At the DFT-LDA level, orthorhombic InAl2Sb3 [Imm2] (sheared by +0.75% between the [010] and [100] axes) (remark: without LO-TO splitting) shows a maximum zone-center phonon frequency (no LO-TO splitting) of 316 cm-1. According to PET-OMat-S (machine-learned potential), orthorhombic V5Ge [Cmmm] (remark: without LO-TO splitting) has a maximum zone-center phonon frequency (no LO-TO splitting) of 313 cm-1. According to PET-OMat-S (machine-learned potential), hexagonal VFeCo6 [P-6m2] (remark: without LO-TO splitting) has a maximum zone-center phonon frequency (no LO-TO splitting) of 289 cm-1. According to SevenNet-0 (machine-learned potential), tetragonal PbCdSn2S4 [I4/mmm] (remark: without LO-TO splitting) has a maximum zone-center phonon frequency (no LO-TO splitting) of 226 cm-1. At the rev-vdW-DF2 level, rhombohedral HfSeHBr [R3m] (remark: without LO-TO splitting) shows a maximum zone-center phonon frequency (no LO-TO splitting) of 1230 cm-1. According to optPBE-vdW, C18H10Cl2N2O4 [P21/c] (at 6 GPa) (remark: without LO-TO splitting) has a maximum zone-center phonon frequency (no LO-TO splitting) of 3216 cm-1. According to rVV10, C18H12N2Se2 [P-1] (remark: without LO-TO splitting) has a maximum zone-center phonon frequency (no LO-TO splitting) of 3203 cm-1. According to HSE06 hybrid DFT, hexagonal SiGe [P-6m2] ((10-10) in-plane biaxial strain of +0.75%) (remark: without LO-TO splitting) has a maximum zone-center phonon frequency (no LO-TO splitting) of 467 cm-1. When Si0.5Ge0.5 (diamond-type random alloy, Fd-3m) is measured, the highest zone-centre phonon is 490 cm⁻¹ (film, 300 K, Raman scattering). At the r2SCAN meta-GGA level, tetragonal Ag7Cu [I4/mmm] (remark: without LO-TO splitting) shows a maximum zone-center phonon frequency (no LO-TO splitting) of 176 cm-1. At the PET-OMat-S (machine-learned potential) level, monoclinic Co2Pt3Ni3 [Cm] (remark: without LO-TO splitting) shows a maximum zone-center phonon frequency (no LO-TO splitting) of 281 cm-1. At the EAM (force field) level, monoclinic Pd8Ag3 [C2/m] (remark: without LO-TO splitting) shows a maximum zone-center phonon frequency (no LO-TO splitting) of 199 cm-1. At the r2SCAN meta-GGA level, TiBiO3 [Pm-3m] (remark: without LO-TO splitting) shows a maximum zone-center phonon frequency (no LO-TO splitting) of 534 cm-1. According to WC, tetragonal LiInGeSe4 [I-4] (remark: without LO-TO splitting) has a maximum zone-center phonon frequency (no LO-TO splitting) of 332 cm-1. According to MACE-MPA-0 (machine-learned potential), orthorhombic LaSm5IrSe2 [Amm2] (remark: without LO-TO splitting) has a maximum zone-center phonon frequency (no LO-TO splitting) of 139 cm-1. At the PET-OMAD-S (machine-learned potential) level, rhombohedral MgAuCl3 [R-3] (remark: without LO-TO splitting) shows a maximum zone-center phonon frequency (no LO-TO splitting) of 320 cm-1. At the PET-OMat-S (machine-learned potential) level, TaNbPd3 [P4mm] (remark: without LO-TO splitting) shows a maximum zone-center phonon frequency (no LO-TO splitting) of 206 cm-1. At the DFT (PBEsol) level, D022 NbAl3 [I4/mmm] (remark: without LO-TO splitting) shows a maximum zone-center phonon frequency (no LO-TO splitting) of 361 cm-1. At the r2SCAN meta-GGA level, tetragonal Fe2NiPd [P4/nmm] (remark: without LO-TO splitting) shows a maximum zone-center phonon frequency (no LO-TO splitting) of 291 cm-1. According to BEEF-vdW, trigonal AgHf2N3 [P-3m1] (remark: without LO-TO splitting) has a maximum zone-center phonon frequency (no LO-TO splitting) of 613 cm-1. According to MACE-MPA-0 (machine-learned potential), monoclinic TaW6 [C2/m] (remark: without LO-TO splitting) has a maximum zone-center phonon frequency (no LO-TO splitting) of 204 cm-1. According to MACE-MPA-0 (machine-learned potential), tetragonal VW5Sn2 [P-4m2] (remark: without LO-TO splitting) has a maximum zone-center phonon frequency (no LO-TO splitting) of 206 cm-1. According to DFT-LDA, tetragonal TiRu2Ni [P4/mmm] (remark: without LO-TO splitting) has a maximum zone-center phonon frequency (no LO-TO splitting) of 269 cm-1. At the HSE06+D3 level, C7H9N [C2/c] (at 3 GPa) (remark: without LO-TO splitting) shows a maximum zone-center phonon frequency (no LO-TO splitting) of 3207 cm-1. According to SevenNet-0 (machine-learned potential), monoclinic CdGa4Sb4Se [Cm] (remark: without LO-TO splitting) has a maximum zone-center phonon frequency (no LO-TO splitting) of 191 cm-1. At the SevenNet-0 (machine-learned potential) level, CaLaFe4Pb4 [P4/mmm] (remark: without LO-TO splitting) shows a maximum zone-center phonon frequency (no LO-TO splitting) of 221 cm-1. According to MACE-MPA-0 (machine-learned potential), monoclinic Ni6Cu2SnPb11 [Pm] (remark: without LO-TO splitting) has a maximum zone-center phonon frequency (no LO-TO splitting) of 177 cm-1. According to PET-MAD-S 1.6 (machine-learned potential), orthorhombic BaAg2ZnSb [Imm2] (remark: without LO-TO splitting) has a maximum zone-center phonon frequency (no LO-TO splitting) of 173 cm-1. According to DFT (PBEsol), Ni2ZnSi2 [C2/m] (remark: without LO-TO splitting) has a maximum zone-center phonon frequency (no LO-TO splitting) of 409 cm-1. At the HSE06 hybrid DFT level, tetragonal Zr2PtIr3Si4 [P-4m2] (remark: without LO-TO splitting) shows a maximum zone-center phonon frequency (no LO-TO splitting) of 523 cm-1. At the MACE-MPA-0 (machine-learned potential) level, tetragonal WIr2Co [P4/mmm] (remark: without LO-TO splitting) shows a maximum zone-center phonon frequency (no LO-TO splitting) of 198 cm-1. According to r2SCAN meta-GGA, hexagonal SnGe [P6_3mc] (remark: without LO-TO splitting) has a maximum zone-center phonon frequency (no LO-TO splitting) of 239 cm-1. According to r2SCAN meta-GGA, hexagonal K2ZrF6 [P-62m] (remark: without LO-TO splitting) has a maximum zone-center phonon frequency (no LO-TO splitting) of 493 cm-1.